Calculated properties

Task: estimate the r2SCAN meta-GGA result for B$_2$HfTa [P4/mmm].
Answer: volumetric mass density 12.26 g/cm³, mean nearest-neighbour (NN) spacing 2.344 Å, unit cell dimension a 3.318 Å, unit-cell parameter c 4.688 Å and avg. NN distance at the B site (6 neighbors) 2.345 Å

Task: estimate the DFT (PBEsol) result for Ag3Cu3Sn2 [R-3m].
Answer: average DOS within approximately ±0.2 eV of the Fermi level 0.244 states/eV per atom

Task: estimate the DFT (PBEsol) result for Cu$_3$InPdV$_3$ [P4mm].
Answer: volumetric mass density 8.634 g/cm³, mean nearest-neighbour (NN) spacing 2.588 Å, unit cell dimension a 3.847 Å, unit-cell parameter c 7.340 Å and avg. NN distance at the In site (12 neighbors) 2.720 Å

Task: estimate the DFT (PBEsol) result for Li3BiSe3 [R3c] (remark: doubtful).
Answer: electron effective mass m* 0.66 m_0

Q: What does rev-vdW-DF2 give for tin(II) sulfide (SnS) [Imm2] (-2.4% (010) biaxial strain)?
A: The first-shell S bond distance (max.) is 2.922 Å and the ε$_⊥$ (normal to the (010) plane) is 0.517 %.

Task: estimate the r2SCAN meta-GGA result for cubic lutetium dihydride (-0.5% (111) biaxial strain) (remark: without LO-TO splitting).
Answer: highest phonon wavenumber at q = 0 (without LO–TO splitting) 1237 cm⁻¹
Experiment gives unstrained LuH2 (Fm-3m) a highest zone-centre phonon of 1200 cm⁻¹ (powder, Raman spectroscopy).

Q: What does LDA (VWN) give for N$_3$Nb$_2$V [Pmn2$_1$]?
A: The theoretical band-gap energy is 0.00 eV.

Q: What does PBEsol+D3(BJ) give for B2 caesium iodide (at 2 GPa)?
A: The average volume per atom is 38.7 Å^3/atom.
In the lab, CsI (Pm-3m) at ambient pressure shows a volume of 47.62 Å³/atom (diffraction).

Q: What does PET-MAD-S 1.6 (machine-learned potential) give for zinc silicon nitride (ZnSiN$_2$) [P3m1] (-1% strain applied along the [0001] axis)?
A: The average volume per atom is 10.4 Å^3/atom.

Task: estimate the DFT (PBEsol) result for CoGeNa$_2$O$_4$ [Pmn2$_1$] (+2% (100) biaxial strain).
Answer: net magnetization 0.38 μB/atom

Q: What does DFT-LDA give for HfN$_3$RuZr [P2$_1$/m]?
A: The theoretical band-gap energy is 0.00 eV.

Q: What does DFT (PBE) give for calcium chromate(VI) (CaCrO$_4$) [I4$_1$/amd] (+1.5% (001) biaxial strain)?
A: The ΔE vs. the undeformed cell is 1.807 meV per atom and the mean in-plane stress (negative in compression) is 1.584 GPa.